Computed values

In2MoHf5 [I4/mmm, tetragonal] / r²SCAN / volume per atom: 20.9 Å3/atom
RbNaB2F8 [R-3m, rhombohedral] / r²SCAN / volume per atom: 12.8 Å3/atom
Rh4NiSr2As3 [P-4m2, tetragonal] / r²SCAN / volume per atom: 18.1 Å3/atom
GaRh3La2Si4 [P-4m2, tetragonal] / r²SCAN / volume per atom: 17.9 Å3/atom
CuYBaTe3 [P2_1/m, monoclinic] / r2SCAN+rVV10 / volume per atom: 32.3 Å3/atom [experiment: CuYBaTe3 (Cmcm): volume 30.44 Å³/atom (diffraction)]
Ca2IrCu [P4/mmm] / r²SCAN / volume per atom: 20.7 Å3/atom
CsC8 [P6/mmm, hexagonal] / r²SCAN / volume per atom: 14.3 Å3/atom
CoCuRb2Br6 [P-1, triclinic] / r2SCAN+U+rVV10 / volume per atom: 28.1 Å3/atom
C11H16O5 [P-1] / r2SCAN+rVV10 / volume per atom: 8.1 Å3/atom
Ta3Si [Pnma] / r²SCAN / volume per atom: 16.9 Å3/atom
InAgFr2I6 [Fm-3m, cubic] / r2SCAN+rVV10 / volume per atom: 41.2 Å3/atom
MgCa2Sb2 [Cmc2_1, orthorhombic] / r2SCAN+rVV10 / volume per atom: 29.6 Å3/atom
Fe15Mn2La2 [R-3m, rhombohedral] / r²SCAN / volume per atom: 14.6 Å3/atom
CuTe [C2/m, monoclinic] / r²SCAN / volume per atom: 23.3 Å3/atom [experiment: CuTe (Pmmn): volume 22.45 Å³/atom (diffraction)]
IrRh2S6 [C2/m, monoclinic] / r²SCAN / volume per atom: 16.4 Å3/atom
GaPt2Ba [Pmmn, orthorhombic] / r²SCAN / volume per atom: 23.8 Å3/atom
HoSeF [Pnma, orthorhombic] / r²SCAN / volume per atom: 20.9 Å3/atom
Au2Pd4Y [I4/mmm, tetragonal] / r²SCAN / volume per atom: 17.6 Å3/atom
NaMg2V3O10 [P-1] / r²SCAN / volume per atom: 12.5 Å3/atom [experiment: volume 12.58 Å³/atom (293 K, diffraction)]
FeNdSi2 [Cmcm, orthorhombic] / r²SCAN / volume per atom: 17.7 Å3/atom [experiment: volume 17.18 Å³/atom (diffraction)]
SnCs2P2Se6 [P2_1/c, monoclinic] / r2SCAN+rVV10 / volume per atom: 32.9 Å3/atom [experiment: volume 32.97 Å³/atom (293 K, diffraction)]
Rh3NiCa2Ge4 [P-4m2, tetragonal] / r²SCAN / volume per atom: 17.5 Å3/atom
IrInSn2 [Cmcm] / r²SCAN / volume per atom: 21.5 Å3/atom
ScCe2Li3Se6 [C2/m, monoclinic] / r²SCAN / volume per atom: 24.0 Å3/atom